Computed values

In experiments on Nd2CuO4 (I4/mmm), the volume is 13.57 Å³/atom (293 K, diffraction). neodymium cuprate (Nd$_2$CuO$_4$) (I4/mmm) was studied in GGA-PBEsol, where its volume per atom equals 12.7 Å³/atom. Within GGA-PBE, bismuth phosphide (BiP) (P$\bar{6}$m2) is found to have a volume per atom of 25.6 Å³/atom. MgCdZn$_4$O$_6$ (P2/m) (-0.8% (001) biaxial strain) was studied in r²SCAN, where its volume per atom equals 10.2 Å³/atom. LaY$_4$N$_5$ (R$\bar{3}$m) (-1% (0001) biaxial strain) was studied in PET-MAD-S 1.6 (machine-learned potential), where its volume per atom equals 15.2 Å³/atom. Li$_2$VBiO$_6$ (R3) was studied in MACE-MPA-0 (machine-learned potential), where its volume per atom equals 11.3 Å³/atom. HfTiN$_2$ (P$\bar{6}$m2) (-2% (11$\bar{2}$0) biaxial strain) was studied in MACE-MPA-0 (machine-learned potential), where its volume per atom equals 10.3 Å³/atom. Within GGA-PBEsol, MoSTe (R3m) is found to have a volume per atom of 20.6 Å³/atom. InAl$_3$As$_4$ (R3m) was studied in SevenNet-l3i5 (machine-learned potential), where its volume per atom equals 25.1 Å³/atom. Sn$_2$Si$_2$CGe$_3$ (Amm2) (uniaxial [010] strain of +1.5%) was studied in LDA, where its volume per atom equals 20.6 Å³/atom. Within GFN1-xTB (tight binding), RuCo$_4$Si$_{10}$ (C2/m) is found to have a volume per atom of 14.2 Å³/atom. Nb2Cr2CN (P4mm) (-3% uniaxial strain along [100]) was studied in PET-OMat-S (machine-learned potential), where its volume per atom equals 11.4 Å³/atom. Within GGA-PBE, Cd$_3$Be$_3$S$_4$Se$_2$ (P3m1) is found to have a volume per atom of 21.0 Å³/atom. SnSi$_5$C$_2$Ge$_4$ (Cm) (uniaxial [100] strain of +2.4%) was studied in SCAN, where its volume per atom equals 18.4 Å³/atom. Sn$_3$GePb$_2$ (Imm2) was studied in GGA-PBE, where its volume per atom equals 36.8 Å³/atom. When GeO2 (P3121) is measured, the volume is 13.54 Å³/atom (298 K, diffraction). α-quartz GeO2 (P3121) was studied in rigid-ion Morse (force field), where its volume per atom equals 16.6 Å³/atom. Experiment gives HfSiO4 (I41/amd) a volume of 10.73 Å³/atom (diffraction). hafnium orthosilicate (HfSiO$_4$) (F$\bar{4}$3m) was studied in GGA-PBE, where its volume per atom equals 23.4 Å³/atom.